Computed values

Task: estimate the MACE-MPA-0+D3(BJ) (machine-learned potential) result for Sc3BiSe4Cl4 (Cm).
Answer: formation energy -1.7 eV atom⁻¹

Task: estimate the HSE06 hybrid DFT result for ZrNbTa2Ge2 (P4mm).
Answer: theoretical band gap E<sub>g</sub> 0.0 eV

Q: What does MS0 give for FrOsF6 (R-3m)?
A: The average volume per atom is 20 A^3/atom.

Task: estimate the r2SCAN meta-GGA result for SrTaIr2Al (I-4m2) (on the lattice of SrHfIr2Al).
Answer: average DOS within approximately ±0.2 eV of the Fermi level 0.645 states/eV per atom, intraband plasma frequency ω<sub>p</sub> (isotropic average) 3.239 eV, basal-plane Drude plasma energy ħω_p 3.339 eV, intraband plasma energy for polarisation parallel to the c axis 3.030 eV, direction-averaged ρλ 17.49 10⁻¹⁶ Ω m² and (ρλ)_ab 16.48 10⁻¹⁶ Ω m²

Task: estimate the DFT (PBEsol) result for orthorhombic Cu<sub>2</sub>HgSiSe<sub>2</sub>S<sub>2</sub> (Fmm2).
Answer: conduction-band effective mass 0.10 m0

Task: estimate the PET-OMAD-S (machine-learned potential) result for tetragonal LaIr<sub>2</sub>B<sub>2</sub>N (I4/mmm).
Answer: average volume per atom 13 A^3/atom

Task: estimate the r2SCAN meta-GGA result for orthorhombic GeSiC (Imm2) (remark: without LO-TO splitting).
Answer: highest-frequency Γ mode without LO–TO splitting 688 1/cm

Q: What does optB88-vdW give for tetragonal intermetallic Zr<sub>8</sub>Fe<sub>3</sub>Ni (P422)?
A: The average DOS within approximately ±0.4 eV of the Fermi level is 1.142 states/eV per atom.

Q: What does DFT (PBEsol) give for RbReCl6 (R-3) (-1% biaxial strain in the (10-10) plane)?
A: The average DOS within approximately ±0.2 eV of the Fermi level is 0.561 states/eV per atom, the near-E<sub>F</sub> spin polarization is 99.97 %, the largest local magnetic moment (spin contribution) is 1.251 Bohr magnetons, the ΔE vs. the undeformed cell is 0.339 meV atom⁻¹ and the mean in-plane normal stress in the tension-positive convention is -0.233 GPa.

Q: What does DFT-LDA give for orthorhombic magnesium cadmium zinc selenide (Mg<sub>2</sub>Cd<sub>3</sub>ZnSe<sub>6</sub>) (C222)?
A: The average volume per atom is 26 A^3/atom.

Task: estimate the HSE12 result for cubic hafnium ruthenium boride (Hf<sub>2</sub>Ru<sub>6</sub>B) (Fm-3m).
Answer: theoretical band gap E<sub>g</sub> 0.0 eV

Q: What does r2SCAN meta-GGA give for tetragonal ordered AlSb<sub>0.5</sub>As<sub>0.5</sub> (P-4m2) (3/3 SL)?
A: The mass density is 3.998 g/cm^3, the mean nearest-neighbour (NN) spacing is 2.557 angstrom, the lattice parameter a is 4.197 angstrom, the c lattice constant is 17.73 angstrom, the mean interatomic distance between arsenic and its 4 nearest neighbouring atoms is 2.500 angstrom and the mean interatomic distance between antimony and its 4 nearest neighbouring atoms is 2.637 angstrom.

Task: estimate the HSE06 hybrid DFT result for cubic Nb (Im-3m) (+2% isotropic strain within the (001) plane).
Answer: average DOS within approximately ±0.2 eV of the Fermi level 1.292 states/eV per atom and mean carrier speed at the Fermi energy 6.401 10⁵ m/s

Q: What does rev-vdW-DF2 give for rhombohedral gold aluminum sulfide (AuAlS<sub>2</sub>) (R-3m) (remark: without LO-TO splitting)?
A: The highest-frequency Γ mode without LO–TO splitting is 460 1/cm.

Q: What does HSE12s+SOC give for Hf<sub>2</sub>BSe MAX phase (at the lattice parameters of Hf<sub>2</sub>CSe)?
A: The average DOS within approximately ±0.2 eV of the Fermi level is 0.324 states/eV per atom.

Task: estimate the DFT (PBEsol) result for Mg3CdHg2S6 (C2/m).
Answer: formation energy -0.8 eV atom⁻¹

Q: What does r2SCAN meta-GGA give for LiRhSSe (R3m)?
A: The theoretical direct band gap is 1.060 eV.

Q: What does HSE06 hybrid DFT give for RuRh3 (P-6m2)?
A: The theoretical band gap E<sub>g</sub> is 0.0 eV.

Q: What does DD-RSH-CAM give for monoclinic GaCl<sub>2</sub>I (C2/m)?
A: The theoretical band gap E<sub>g</sub> is 6.0 eV.

Task: estimate the DFT (PBEsol) result for HfNbC (Fmmm).
Answer: mass density 11.68 g/cm^3, mean nearest-neighbour (NN) spacing 2.441 angstrom, lattice parameter a 5.050 angstrom, b-axis length 7.977 angstrom, c lattice constant 8.001 angstrom and average distance from the Nb site to its 4 nearest neighbors 2.442 angstrom

Task: estimate the DFT (PBEsol) result for monoclinic Ga<sub>2</sub>AlPAs<sub>2</sub> (Cm) (remark: without LO-TO splitting).
Answer: highest-frequency Γ mode without LO–TO splitting 415 1/cm

Task: estimate the rVV10 result for triclinic zirconium gold chloride (ZrAuCl<sub>6</sub>) (P-1).
Answer: lowest ω<sub>opt</sub>(Γ) (< 0 if imaginary) 53.03 1/cm

Q: What does DFT-LDA give for trigonal TaTi<sub>3</sub>CN<sub>3</sub> (P3m1) (at the lattice parameters of TaW<sub>3</sub>CN<sub>3</sub>)?
A: The average DOS within approximately ±0.2 eV of the Fermi level is 0.796 states/eV per atom, the near-E<sub>F</sub> spin polarization is 2.94 % and the largest local magnetic moment (spin contribution) is 0.109 Bohr magnetons.

Task: estimate the vdW-DF3-opt2 result for trigonal PbGeTe<sub>3</sub> (P-31m).
Answer: average volume per atom 32 A^3/atom

Q: What does r²SCAN0 give for orthorhombic ordered Cd<sub>0.2</sub>Hg<sub>0.8</sub>Te (Imm2)?
A: The theoretical band gap E<sub>g</sub> is 0.9 eV.
In experiments on Cd0.2Hg0.8Te (alloy, F-43m), the band gap is 0.15 eV (295 K, standard empirical value).

Q: What does LC-ωPBE give for rhombohedral BaCa<sub>2</sub>Zn<sub>3</sub>O<sub>3</sub>S<sub>3</sub> (R3)?
A: The Hill shear modulus is 36.23 GPa, the E<sub>VRH</sub> is 93.61 GPa, the max. Γ phonon freq. (computed cell) is 559.4 1/cm, the formation energy referenced to the P3m1 phases of BaZnOS and CaZnOS is -6.190 meV atom⁻¹, the Hill-averaged Poisson ratio is 0.292 and the isotropic aggregate V<sub>P</sub> is 5.391 km s⁻¹.

Q: What does vdW-DF3-opt1 give for rhombohedral In<sub>3</sub>Sn<sub>2</sub>GeSb<sub>3</sub> (R3)?
A: The average volume per atom is 28 A^3/atom.

Q: What does MS1 give for orthorhombic In<sub>2</sub>Ga<sub>2</sub>P<sub>3</sub>As (Cmm2)?
A: The average volume per atom is 24 A^3/atom.

Task: estimate the r2SCAN meta-GGA result for NaLiSn2Cl6 (R3).
Answer: Debye temperature from elastic wave velocities 143.5 K

Task: estimate the HSE06 hybrid DFT result for Mg6Ga2N (Fm-3m) (remark: without LO-TO splitting).
Answer: highest-frequency Γ mode without LO–TO splitting 487 1/cm

Task: estimate the r2SCAN meta-GGA result for ZrFe5 (F-43m) (at 5 GPa).
Answer: average DOS within approximately ±0.2 eV of the Fermi level 0.374 states/eV per atom, near-E<sub>F</sub> spin polarization -32.54 % and largest local magnetic moment (spin contribution) 3.045 Bohr magnetons

Task: estimate the DFT (PBEsol) result for monoclinic GaB<sub>3</sub>N<sub>4</sub> (Cm).
Answer: conduction-band effective mass 0.48 m0